CuZnSn (F-43m) was studied in r²SCAN, where its width of the hyperbolic range of photon energy equals 0.00 eV, its chroma C* equals 19, its lightness L* equals 79, its redness a* equals -4, its yellowness b* equals -19 and its least plasma energy over polarisations equals 8.33 eV.

Within QSGW with the vertex, SnCaN2 (R-3m) is found to have a band gap by QSGW with the vertex of 3.16 eV and a least direct gap by QSGW with the vertex of 3.21 eV. In the lab, SnCaN2 (R-3m) shows a band gap of 2.3 eV (UV-vis diffuse reflectance).

Within r²SCAN, Be2B2O5 (Imm2) is found to have a net moment of 0.00 μB per atom.

Be2CuBSe4 (I-42m) (temperature: 300) was studied in r2SCAN+rVV10, where its lattice thermal conductivity in its best direction at 300 K by the Boltzmann equation in r2SCAN equals 20.90 W/(m K), its mean lattice thermal conductivity with one isotope of each element at 300 K by the Boltzmann equation in r2SCAN equals 22.82 W/(m K), its share of the heat-carrying phonons' scattering that is by four-phonon collisions at 300 K by the Boltzmann equation in r2SCAN equals 7.3 %, its free path beyond which half of the heat is carried at 300 K by the Boltzmann equation in r2SCAN equals 196.7 nm, its lattice thermal conductivity along a at 300 K by the Boltzmann equation in r2SCAN equals 20.64 W/(m K) and its lattice thermal conductivity along b at 300 K by the Boltzmann equation in r2SCAN equals 20.64 W/(m K).